Simulation summary

formula, symmetry, system, theory, cell volume per atom [Å³ per atom], lab value
As3N5, Imm2, -, LDA, 11.0, -
Fe2Pt3Ni3, P4mm, -, MACE-MPA-0 (machine-learned potential), 13.2, -
ZrTiSi4, Amm2, +0.5% biaxial strain in the (001) plane, GGA-PBE, 15.7, -
MnS, P4/nmm, at 2 GPa, GGA-PBE, 16.9, MnS (F-43m) at ambient pressure: volume 21.95 Å³/atom (diffraction)
1T-HfS2, P-3m1, -, PBE+D3(BJ), 21.5, -
KBiHf2O6, P4/mmm, -, GGA-PBEsol, 13.6, -
TiV3O8, Pmmm, -, GGA-PBEsol, 9.8, -
MgSiSe3, Cm, at 1.5 GPa, rVV10, 24.1, -